Computed values

## GaAlB2N4 in Amm2, orthorhombic
PBEsol results
mean atomic volume: 8.2 Å³ per atom

## In4Se3S in P3m1
HSE06 results
theoretical lowest direct bandgap: 1.100 eV

## Ag3AuCu2Sn2 in Amm2, orthorhombic, (001) biaxial strain, ε = -0.75%
PBEsol results
mean atomic volume: 16.8 Å³ per atom

## CdIn2GeO4 in P-3m1, trigonal
r2SCAN+rVV10 results
mean atomic volume: 15.0 Å³ per atom

## TiSiO4 in I-4, tetragonal
MACE-MPA-0 (machine-learned potential) results
min. optical phonon freq. at Γ (imag. as negative): 76.97 cm-1

## Ag in Im-3m
PET-OMat-S (machine-learned potential) results
elastic stiffness c11: 84.32 GPa
elastic stiffness c12: 90.92 GPa
elastic stiffness c44: 51.01 GPa

## ordered Ga0.25Al0.75N in Pmm2, orthorhombic
PBE results
mean atomic volume: 10.4 Å³ per atom

## BaAgBi in P6_3/mmc, hexagonal, at 1.5 GPa
optB86b-vdW results
mean atomic volume: 31.3 Å³ per atom
observed: BaAgBi (P63/mmc) at ambient pressure: volume 32.39 Å³/atom (diffraction)